Computed values

1. tetragonal HfMo$_2$VC$_4$ [P4/mmm]: r2SCAN atomic volume 10.5 Å3/atom
2. CaTe [P63/mmc], at 1.5 GPa, started as wurtzite: r²SCAN+rVV10 atomic volume 37.8 Å3/atom; vs measured: CaTe (Fm-3m) at ambient pressure: volume = 31.93 Å³/atom (diffraction)
3. trigonal Na$_3$ClF$_2$ [P$\bar{3}$m1]: r²SCAN+rVV10 atomic volume 14.8 Å3/atom
4. rhombohedral CdHg$_3$Te$_4$ [R3m]: PBEsol atomic volume 34.4 Å3/atom
5. rhombohedral ScLiO$_2$ [R$\bar{3}$m]: LDA atomic volume 12.0 Å3/atom
6. tetragonal RbCdAs [P4/nmm]: r2SCAN atomic volume 29.6 Å3/atom
7. tetragonal SbAsO$_4$ [I4$_1$/a]: HSE06 atomic volume 12.1 Å3/atom; vs measured: SbAsO4 (P21/m): volume = 14.65 Å³/atom (diffraction)
8. Mg3ZnO4 [P3m1], +2% uniaxial strain along [0001]: PBEsol atomic volume 12.0 Å3/atom
9. triclinic Cu$_4$Zn$_2$Sn$_2$Se$_7$S [P1], under 3 GPa pressure: PBEsol atomic volume 21.3 Å3/atom
10. cubic Pt$_3$Al [Pm$\bar{3}$m], (001) biaxial strain, ε = -2.4%: HSE06 atomic volume 14.3 Å3/atom
11. monoclinic AuAlS$_2$ [C2/c], (001) biaxial strain, ε = -1.5%: r2SCAN atomic volume 18.7 Å3/atom
12. tetragonal TiNi$_2$Ga [P4/mmm]: vdW-DF-C09 atomic volume 12.6 Å3/atom; vs measured: TiNi2Ga (Fm-3m): volume = 12.71 Å³/atom (diffraction)
13. tetragonal TiTaN [P4/mmm]: PET-OMat-S (machine-learned potential) atomic volume 12.8 Å3/atom
14. tetragonal Hf$_5$ScRu$_4$Ga$_2$ [I4/mmm]: PBEsol atomic volume 16.9 Å3/atom
15. tetragonal Zr$_3$CuZn$_2$ [P4/mmm]: AM05 atomic volume 17.5 Å3/atom
16. AgCd2GaSe4 [I-42m]: vdW-DF3-opt2 atomic volume 26.6 Å3/atom